DFT results

r²SCAN run on MgBe2O3 (space group Pbcn) finished: volume = 8.2 Å³/atom
r²SCAN run on orthorhombic perovskite CsEuBr3 (space group Pnma) finished: volume = 40.4 Å³/atom; vs measured: volume 40.32 Å³/atom (299 K, diffraction)
r²SCAN run on MoNb₅N₃ (space group #8) finished: volume = 13.2 Å³/atom
r²SCAN run on CdY₂S₄ thiospinel finished: volume = 25.4 Å³/atom